First-principles data

We ran GFN1-xTB (tight binding) on InGaPAs (P3m1) ((0001)-plane biaxial strain: +2.4%, cell clamped out of plane) (remark: without LO-TO splitting) and found that its highest zone-center phonon is 304 cm-1.

When Hf2Au (I4/mmm) is calculated with GGA-PBEsol (remark: without LO-TO splitting), the highest zone-center phonon is 167 cm-1.

We ran LDA on Ta2NbN3 (R32) (biaxially strained by +0.8% in the (10-10) plane) (remark: without LO-TO splitting) and found that its highest zone-center phonon is 584 cm-1.

We ran PET-OMAD-S (machine-learned potential) on ScBN2 (Pna21) (remark: without LO-TO splitting) and found that its highest zone-center phonon is 938 cm-1.

When Li2MgPb (Fm-3m) is calculated with GGA-PBEsol (remark: without LO-TO splitting), the highest zone-center phonon is 320 cm-1.

When CaZrSb2 (R-3m) is calculated with BLYP (remark: without LO-TO splitting), the highest zone-center phonon is 172 cm-1.

We ran GGA-PBE on ScInN2 (P3m1) (remark: without LO-TO splitting) and found that its highest zone-center phonon is 549 cm-1.

We ran SevenNet-l3i5 (machine-learned potential) on RuCoNi2B4 (Pm) (remark: without LO-TO splitting) and found that its highest zone-center phonon is 624 cm-1.

We ran GFN1-xTB (tight binding) on In4PAs2Sb (I-42m) (remark: without LO-TO splitting) and found that its highest zone-center phonon is 329 cm-1.

We ran MACE-MPA-0+D3(BJ) (machine-learned potential) on Ga3As2Sb (Imm2) (biaxially strained by -1% in the (100) plane) (remark: without LO-TO splitting) and found that its highest zone-center phonon is 262 cm-1.

When Al4Te2SeS (P3m1) (under 2 GPa pressure) is calculated with r2SCAN+D4 (remark: without LO-TO splitting), the highest zone-center phonon is 471 cm-1.

When PbCO4 (P4/nbm) is calculated with MACE-MPA-0 (machine-learned potential) (remark: without LO-TO splitting), the highest zone-center phonon is 914 cm-1.

We ran GFN1-xTB (tight binding) on InGaN2 (Pmc21) (remark: without LO-TO splitting) and found that its highest zone-center phonon is 459 cm-1.

We ran GGA-PBE on LiMgPtSn (F-43m) (remark: without LO-TO splitting) and found that its highest zone-center phonon is 342 cm-1.

When YScSi (I4/mmm) is calculated with PET-OMat-S (machine-learned potential) (remark: without LO-TO splitting), the highest zone-center phonon is 265 cm-1.

When AlScGaN3 (I4mm) is calculated with PET-OMAD-S (machine-learned potential) (remark: without LO-TO splitting), the highest zone-center phonon is 702 cm-1.

We ran r2SCAN+rVV10 on AlOCl (Pmmn) (uniaxial strain ε = +1% along [100]) (remark: without LO-TO splitting) and found that its highest zone-center phonon is 830 cm-1.

We ran GGA-PBE on HfZrN2 (P4/mmm) (biaxially strained by +1% in the (001) plane) (remark: without LO-TO splitting) and found that its highest zone-center phonon is 501 cm-1.

We ran GGA-PBEsol on Sn2Pb3Si3 (P3m1) (remark: without LO-TO splitting) and found that its highest zone-center phonon is 513 cm-1.

We ran MACE-MPA-0 (machine-learned potential) on Sr2AgGaO4 (P4/mmm) (remark: without LO-TO splitting) and found that its highest zone-center phonon is 639 cm-1.

We ran GGA-PBE on MgPb (Pmma) (+3% biaxial strain in the (001) plane, other dimensions held) (remark: without LO-TO splitting) and found that its highest zone-center phonon is 154 cm-1.

We ran PET-OMat-S (machine-learned potential) on GaAlAsSb (R3m) (remark: without LO-TO splitting) and found that its highest zone-center phonon is 313 cm-1.

When 1T-TiSe2 (P-3m1) (biaxially strained by +0.8% in the (0001) plane) is calculated with LDA (remark: without LO-TO splitting), the highest zone-center phonon is 301 cm-1.

We ran GGA-PBEsol on Li3In (Fm-3m) (on the lattice of Li3Hg) (remark: without LO-TO splitting) and found that its highest zone-center phonon is 381 cm-1.

When Al2PAs (P-4m2) (+5.4% shear, axes [100] and [001]) is calculated with PET-MAD-S 1.6 (machine-learned potential) (remark: without LO-TO splitting), the highest zone-center phonon is 418 cm-1.

When Ga4Te2SeS (P3m1) is calculated with MACE-MPA-0+D3(BJ) (machine-learned potential) (remark: without LO-TO splitting), the highest zone-center phonon is 278 cm-1.

We ran AIREBO (force field) on a sheet of C (remark: without LO-TO splitting) and found that its highest zone-center phonon is 1766 cm-1.

In the lab, Sn (beta-Sn, body-centred tetragonal, I41/amd) at ambient pressure shows a highest zone-centre phonon of 125.1 cm⁻¹ (300 K, Raman scattering). When hcp Sn (P63/mmc) (at 1.5 GPa) is calculated with GFN1-xTB (tight binding) (remark: without LO-TO splitting), the highest zone-center phonon is 240 cm-1.

We ran GGA-PBE on TiSi (Cmmm) (biaxially strained by +1.5% in the (001) plane) (remark: without LO-TO splitting) and found that its highest zone-center phonon is 349 cm-1.

When CuAlO2 (delafossite 3R, R-3m) is measured, the highest zone-centre phonon is 773 cm⁻¹ (powder, 300 K, Raman spectroscopy). When 2H-CuAlO2 (P63/mmc) is calculated with optB88-vdW (remark: without LO-TO splitting), the highest zone-center phonon is 825 cm-1.

When InBi (P4/nmm) (-1.2% uniaxial strain along [001]) is calculated with PET-OMat-S (machine-learned potential) (remark: without LO-TO splitting), the highest zone-center phonon is 122 cm-1.

When MgHfO3 (C2/m) is calculated with GGA-PBE (remark: without LO-TO splitting), the highest zone-center phonon is 764 cm-1.